Pb4ZnSe2Te3 (R3m, #160), on the lattice of Pb4CdSe2Te3 / MACE-MPA-0 (machine-learned potential) (remark: without LO-TO splitting) / maximum zone-center phonon frequency (no LO-TO splitting) 149 cm^-1
Zn4GaSi (Pmmm) / DFT (PBEsol) (remark: without LO-TO splitting) / maximum zone-center phonon frequency (no LO-TO splitting) 201 cm^-1
V5RuSi2 (P-4m2) / DFT (PBEsol) (remark: without LO-TO splitting) / maximum zone-center phonon frequency (no LO-TO splitting) 389 cm^-1
SrO2 (Cmcm), -3% uniaxial strain along [100] / r2SCAN meta-GGA (remark: without LO-TO splitting) / maximum zone-center phonon frequency (no LO-TO splitting) 884 cm^-1; vs experimental value: unstrained SrO2 (I4/mmm): highest zone-centre phonon 865 cm⁻¹ (powder, Raman)
CuCd2GaSe4 (I-4, #82), -1.2% biaxial strain in the (110) plane / DFT (PBEsol) (remark: without LO-TO splitting) / maximum zone-center phonon frequency (no LO-TO splitting) 245 cm^-1
scheelite-type CaMoO4 (I41/a), -1% uniaxial strain along [001] / DFT (PBEsol) (remark: without LO-TO splitting) / maximum zone-center phonon frequency (no LO-TO splitting) 879 cm^-1; vs experimental value: unstrained CaMoO4 (I41/a): highest zone-centre phonon 877 cm⁻¹ (Raman spectroscopy)
ordered In0.25Ga0.25Al0.5Sb (Amm2, #38) / DFT (PBEsol) (remark: without LO-TO splitting) / maximum zone-center phonon frequency (no LO-TO splitting) 317 cm^-1
LaScPt2 (Amm2, #38) / r2SCAN meta-GGA (remark: without LO-TO splitting) / maximum zone-center phonon frequency (no LO-TO splitting) 177 cm^-1
K2HgSnSe4 (I-42m), +3% biaxial strain in the (001) plane / DFT (PBEsol) (remark: without LO-TO splitting) / maximum zone-center phonon frequency (no LO-TO splitting) 230 cm^-1
W2SnS3Se3 (Cm, #8) / PET-OMat-S+D3(BJ) (machine-learned potential) (remark: without LO-TO splitting) / maximum zone-center phonon frequency (no LO-TO splitting) 353 cm^-1
BaSF (C2/m, #12) / DFT-LDA (remark: without LO-TO splitting) / maximum zone-center phonon frequency (no LO-TO splitting) 502 cm^-1
NiAl7 (C2/m, #12) / DFT (PBEsol) (remark: without LO-TO splitting) / maximum zone-center phonon frequency (no LO-TO splitting) 391 cm^-1
Zn2HgTe3 (I212121, #24) / Stillinger-Weber (force field) (remark: without LO-TO splitting) / maximum zone-center phonon frequency (no LO-TO splitting) 244 cm^-1
Sc2YGaN4 (R3m, #160) / r²SCAN+D3(BJ) (remark: without LO-TO splitting) / maximum zone-center phonon frequency (no LO-TO splitting) 657 cm^-1
BaMgBiH (P4/nmm, #129) / HSE06 hybrid DFT (remark: without LO-TO splitting) / maximum zone-center phonon frequency (no LO-TO splitting) 733 cm^-1
AgGaSe2 (P-4m2) / r2SCAN meta-GGA (remark: without LO-TO splitting) / maximum zone-center phonon frequency (no LO-TO splitting) 270 cm^-1; vs experimental value: AgGaSe2 (I-42d): highest zone-centre phonon 252 cm⁻¹ (by infrared spectroscopy)
VNb2 (I4/mmm), on the lattice of VMo2 / BEEF-vdW (remark: without LO-TO splitting) / maximum zone-center phonon frequency (no LO-TO splitting) 240 cm^-1
Au3AsSe4 (P-43m) / HSE06 hybrid DFT (remark: without LO-TO splitting) / maximum zone-center phonon frequency (no LO-TO splitting) 154 cm^-1
yttria (P63/mmc, #194) / DFT (PBEsol) (remark: without LO-TO splitting) / maximum zone-center phonon frequency (no LO-TO splitting) 592 cm^-1; vs experimental value: Y2O3 (Ia-3): highest zone-centre phonon 592 cm⁻¹ (powder, Raman)
B19 MoRh (Pmma), +3% shear strain between [100] and [001] / DFT (PBEsol) (remark: without LO-TO splitting) / maximum zone-center phonon frequency (no LO-TO splitting) 232 cm^-1
GaSbNAs (Pmn21, #31) / HSE06 hybrid DFT (remark: without LO-TO splitting) / maximum zone-center phonon frequency (no LO-TO splitting) 552 cm^-1
TiAuIn2 (P4/mmm, #123), -3.6% uniaxial strain along [001] / HSE06 hybrid DFT (remark: without LO-TO splitting) / maximum zone-center phonon frequency (no LO-TO splitting) 237 cm^-1
ordered Cd0.5Zn0.5S (R3m, #160), +4.5% shear strain between [0001] and [11-20] / r2SCAN meta-GGA (remark: without LO-TO splitting) / maximum zone-center phonon frequency (no LO-TO splitting) 337 cm^-1
InGaAl4N6 (Cm, #8) / PET-OMat-S (machine-learned potential) (remark: without LO-TO splitting) / maximum zone-center phonon frequency (no LO-TO splitting) 754 cm^-1
CaNi3In2 (P6/mmm) / PET-OMat-S (machine-learned potential) (remark: without LO-TO splitting) / maximum zone-center phonon frequency (no LO-TO splitting) 256 cm^-1
InN (F-43m) / GFN1-xTB (tight binding) (remark: without LO-TO splitting) / maximum zone-center phonon frequency (no LO-TO splitting) 425 cm^-1; vs experimental value: InN (F-43m): highest zone-centre phonon 457 cm⁻¹ (film, Raman scattering)
AlIn3N2PAs (P1, #1), -1% uniaxial strain along [001] / HSE06 hybrid DFT (remark: without LO-TO splitting) / maximum zone-center phonon frequency (no LO-TO splitting) 658 cm^-1
rock-salt cadmium sulphide, +0.5% biaxial strain in the (110) plane / DFT (PBEsol) (remark: without LO-TO splitting) / maximum zone-center phonon frequency (no LO-TO splitting) 144 cm^-1; vs experimental value: CdS (F-43m): highest zone-centre phonon 246 cm⁻¹ (film, 4.1 nm, 100 K, in situ resonant Raman)
InGa4AlSb6 (P3m1, #156), -1.5% uniaxial strain along [11-20] / r2SCAN meta-GGA (remark: without LO-TO splitting) / maximum zone-center phonon frequency (no LO-TO splitting) 325 cm^-1
CaHfN2 (I41/amd, #141) / PET-OMAD-S (machine-learned potential) (remark: without LO-TO splitting) / maximum zone-center phonon frequency (no LO-TO splitting) 545 cm^-1
SrCo2Ga2 (I4/mmm, #139) / HSE06 hybrid DFT (remark: without LO-TO splitting) / maximum zone-center phonon frequency (no LO-TO splitting) 298 cm^-1
copper(I) tetracyanoborate (P-43m, #215), +1.2% biaxial strain in the (111) plane / N12 (remark: without LO-TO splitting) / maximum zone-center phonon frequency (no LO-TO splitting) 2361 cm^-1